Computed values

Crystal; Symmetry; System; measured; Method; Remark; Calculated lowest direct bandgap [eV]
Sr2SbBr; R-3m, rhombohedral; -; -; HSE06; -; 1.589
Cs3WO3F3; R3, rhombohedral; -; -; HSE06; -; 6.234
CaSnTe2; P4/mmm; -; -; r2SCAN+SOC; -; 0.162
MgCdZn2O4; I-4m2, tetragonal; -; -; M06-2X; -; 7.359
Al4SiGe3P4; Cm, monoclinic; -; -; DD-r2SCANH; -; 1.530
Sb2TlO4F; C2/m, monoclinic; -; -; PBEsol; -; 1.200
Ga3N2P; I-4m2; -; -; HSE06; -; 0.865
In3Al2P2Sb3; R3m, rhombohedral; (0001) plane strained biaxially by -1.5%; -; HSE06; -; 0.323
InGaAl2N4; R-3m, rhombohedral; -; -; WC; -; 2.437
GeSiN2O; Cm, monoclinic; (001) plane strained biaxially by +0.5%; -; HSE06; -; 5.523
CaMgSe2; P4/mmm, tetragonal; (100) plane strained biaxially by -1.5%; -; HSE06; -; 2.243
hexagonal CsMgCl3; -; -; band gap = 8.5 eV; B3LYP; -; 6.896
Cd7S2Se2Te3; R3m, rhombohedral; keeping the Hg7S2Se2Te3 lattice; -; HISS+SOC; -; 0.813
In5P3Sb2; I-4m2; -; -; HSEsol; -; 0.411
K2CdZnP2; P-6m2; -; -; LDA (VWN); doubtful: the gap is so narrow that the bands may be crossed or inverted; 0.030
MgHg3Te4; Amm2, orthorhombic; keeping the CdHg3Te4 lattice; -; revPBE0; -; 1.103